Simulation summary

Formula, Space group, Case, Theory, Remark, Result, observed
Fe5Co2Pt2Ni, P4mm, -2.4% biaxial strain in the (100) plane, GGA-PBEsol, -, N(E) within ~0.2 eV of E_F 0.888 states/eV per atom; spin polarisation of the electronic states near the Fermi level -59.77 %; highest spin magnetic moment among all atomic sites 2.835 μ_B; strain energy 16.51 meV/atom; mean biaxial stress (tension positive) -8.636 GPa, -
U-Ir-Tl-In compound U₄Ir₄TlIn, P4/m, -, GGA-PBEsol, -, N(E) within ~0.2 eV of E_F 2.006 states/eV per atom; spin polarisation of the electronic states near the Fermi level 41.95 %; highest spin magnetic moment among all atomic sites 0.584 μ_B, -
TiNb5NiPt, Pmm2, -0.75% biaxial strain in the (100) plane, r²SCAN, -, N(E) within ~0.2 eV of E_F 0.755 states/eV per atom; strain energy 2.449 meV/atom; mean biaxial stress (tension positive) -3.204 GPa, -
Ir-Pt compound Ir₂Pt₃, R3̄m, -, TM, -, N(E) within ~0.2 eV of E_F 1.259 states/eV per atom, -
Hf2SiPTe2, P-4m2, -, optB88-vdW, -, N(E) within ~0.2 eV of E_F 0.213 states/eV per atom, -
Zr-W-Zn compound Zr₅WZn₂, I4/mmm, cell parameters taken from Ti₅WZn₂, HSE, -, N(E) within ~0.2 eV of E_F 0.723 states/eV per atom, -
Cu-Ga-Sn compound Cu₂Ga₂Sn, P3̄m1, cell parameters taken from Rh₂Ga₂Sn, r²SCAN, -, N(E) within ~0.2 eV of E_F 0.323 states/eV per atom, -
Fe-Pt-Al compound Fe₂PtAl₃, P4/mmm, +1% strain applied along the [100] axis, HSE, -, N(E) within ~0.2 eV of E_F 0.247 states/eV per atom; highest spin magnetic moment among all atomic sites 0.033 μ_B, -
Co-Ta-Al compound Co₂TaAl, P4/mmm, cell parameters taken from Ti₂TaAl, PBEsol+SOC, -, N(E) within ~0.2 eV of E_F 0.591 states/eV per atom; highest spin magnetic moment among all atomic sites 1.108 μ_B; highest atom-resolved orbital moment m_L in absolute value 0.078 μ_B, unstrained Co2TaAl (Fm-3m): ordered moment = 0.75 μB (for Co)
Pu-In compound PuIn₂, Fd3̄m, -, GGA-PBEsol, "doubtful: the average over energy may be far from the value at the Fermi level itself, and can even change the other way", N(E) within ~0.2 eV of E_F 2.446 states/eV per atom, -
Ru7Co3, P-6m2, -, r²SCAN, -, N(E) within ~0.2 eV of E_F 0.850 states/eV per atom; spin polarisation of the electronic states near the Fermi level -10.22 %; highest spin magnetic moment among all atomic sites 1.838 μ_B, -
K2AlF6, P-3m1, at 10 GPa, GGA-PBEsol, -, N(E) within ~0.2 eV of E_F 1.267 states/eV per atom, -